r2SCAN+U predicts that monoclinic HgCo2O4 in P21/m, #11 has a magnetic moment of 0.00 μB per atom.
r2SCAN+rVV10 predicts that BaCu2Si in P63/mmc has a width of the hyperbolic range of photon energy of 0.00 eV, a chroma C* of 13, a lightness L* of 77, a redness a* of 4, a yellowness b* of 12 and a least plasma energy over polarisations of 3.07 eV.
DFT (r2SCAN) gives hexagonal LiBi in P-6m2, #187 a magnetic moment of 0.00 μB per atom.
DFT (r2SCAN) gives trigonal K2Li3Sb in P-3m1, #164 a density of 1.63 g/cm³, an energy above competing phases of 57 meV/atom, a cohesive energy of 1.93 eV/atom and a states at Fermi level of 0.30 per eV per atom.
DFT (r2SCAN) predicts that trigonal NaScMo2O8 in P-3m1, #164 has a static dielectric constant of 9.5.
DFT (r2SCAN) gives orthorhombic Ba2OBr2 in Ibam, #72 a computed band gap of 3.64 eV.
DFT (r2SCAN) predicts that Pd5Ga3 in Pbam has a density of 10.57 g/cm³, an energy above competing phases of 13 meV/atom, a cohesive energy of 4.26 eV/atom and a states at Fermi level of 0.39 per eV per atom.
As measured, TaTe2 (C2/m) has a plasma energy of 2.83 eV (in the basal plane, 300 K, ab-plane reflectance). r2SCAN+rVV10, from the Fermi surface predicts that 1T-TaTe2 in P-3m1, #164 has a mean plasma frequency of 4.04 eV.
DFT (PBEsol) predicts that InGe3Si6 in I-4m2 has a formation energy of 0.06 eV per atom.
DFT (r2SCAN) gives orthorhombic K2Sn2BiAs in Pmn21, #31 a formation energy of -0.41 eV per atom.
hybrid DFT (HSE06) predicts that Na2BeI4 in Fddd has a computed least direct gap of 4.59 eV and a computed band gap with spin-orbit coupling of 4.32 eV.
Experimentally, TiO2 (rutile, P42/mnm) has an electronic permittivity of 7 (single crystal, direction not clearly stated). DFT (r2SCAN) predicts that monoclinic TiO2 in P2/m, #10 has an electronic permittivity of 6.58, a lowest optical vibration of -27 cm⁻¹, a highest vibration at Γ, with the longitudinal shift of 820 cm⁻¹, a largest principal refractive index of 2.74 and a largest principal Born charge of Ti of 7.52 e.
hybrid DFT (HSE06) gives cubic Ra2HgWO6 in Fm-3m, #225 a volume of 15.5 Å³ per atom.
hybrid DFT (HSE06) predicts that monoclinic TiAs2O7 in C2, #5 has a computed least direct gap of 4.93 eV.
r2SCAN+rVV10 predicts that Ti2PbC MAX phase has a share of sunlight that a flat surface absorbs of 46 %, a plasmonic quality −ε1/ε2 at 633 nm of 0.00, a reflectance at 633 nm of 50 %, a transmittance of daylight through a film 10 nm thick of 27 % and a contrast of the reflectance between polarisations at 633 nm of 19 points.
DFT (r2SCAN) gives Ti2MoB4 in Pmm2 a magnetic moment of 0.00 μB per atom.
DFT (r2SCAN) gives antiperovskite La3InC a formation energy of -0.46 eV per atom.
r2SCAN, averaged at 300 K predicts that rhombohedral ZnIn2S4 in R3m has a mean hole mass of 0.83 mₑ.
DFT (r2SCAN) predicts that monoclinic ZnBe4S5 in Cm, #8 has a density of 2.83 g/cm³, an energy above competing phases of 18 meV/atom and a cohesive energy of 4.30 eV/atom.
DFT (r2SCAN) gives monoclinic Mg(HCO2)2 in P21/c, #14 a density of 2.09 g/cm³, an energy above competing phases of 156 meV/atom and a cohesive energy of 5.08 eV/atom.
r2SCAN+rVV10 gives hexagonal Dy3AgSiSe7 in P63, #173 a density of 7.07 g/cm³ and an energy above competing phases of -1 meV/atom.
r2SCAN+rVV10 gives tetragonal CdSnSiSe4 in I-4, #82 a magnetic moment of 0.00 μB per atom.
DFT (PBE) gives hexagonal ZrPtP in P-6m2, #187 a volume of 17.1 Å³ per atom.
DFT (r2SCAN) predicts that rhombohedral RaGe(BO3)2 in R-3, #148 has a density of 5.68 g/cm³, an energy above competing phases of 36 meV/atom and a cohesive energy of 6.01 eV/atom.